HfCo3 (Pm-3m)
functional: PBEsol
net moment: 0.66 μB per atom
measured: HfCo3 (C15, Fd-3m): saturation moment per atom 0.09 μB

Mn3Pd (Pm-3m)
functional: r2SCAN
net moment: 2.83 μB per atom

Fe3MgSn2 (P6/mmm)
functional: HSE06
net moment: 1.31 μB per atom

YTi2Mn3 (P4/mmm)
functional: PBEsol
net moment: 0.59 μB per atom

MgMo2Se4 (Fd-3m)
functional: HSE06
remark: not the ground state
net moment: 0.86 μB per atom

Gd3ScO (Pm-3m), at 1.5 GPa
functional: PBEsol
remark: not the ground state
net moment: 4.30 μB per atom

NaLi2MoF6 (R-3), uniaxial strain ε = +1.5% along [0001]
functional: LDA
net moment: 0.30 μB per atom

Ni2AuCu (P4/mmm)
functional: LDA
net moment: 0.17 μB per atom

CoRh7 (Fm-3m)
functional: PBEsol
remark: not the ground state
net moment: 0.40 μB per atom

Fe3Zn (R-3m)
functional: r2SCAN
net moment: 1.94 μB per atom

M'-type gadolinium tantalate, under +4.5% shear between [010] and [100]
functional: r2SCAN
net moment: 1.17 μB per atom
measured: unstrained GdTaO4 (C2/c): saturation moment per atom 1.147 μB (powder, saturating magnetisation at 2 K and 9 T)

Na2MnSnSTe3 (Cm)
functional: optB88-vdW
net moment: 0.52 μB per atom

Fe2CoSi (C2/m)
functional: r2SCAN
net moment: 1.52 μB per atom
measured: Fe2CoSi (F-43m): saturation moment per atom 1.3 μB (polycrystal, 1.8 K, SQUID magnetometry)

YCo2P2 (Fmmm)
functional: r2SCAN+rVV10
net moment: 0.32 μB per atom

MnGaGe (P4/nmm), under +1.5% shear between [110] and [001]
functional: GAM
net moment: 1.05 μB per atom
measured: unstrained MnGaGe (Cu2Sb type, P4/nmm): saturation moment per atom 0.553 μB

FeCuZn6 (P4/mmm)
functional: PBEsol
remark: not the ground state
net moment: 0.21 μB per atom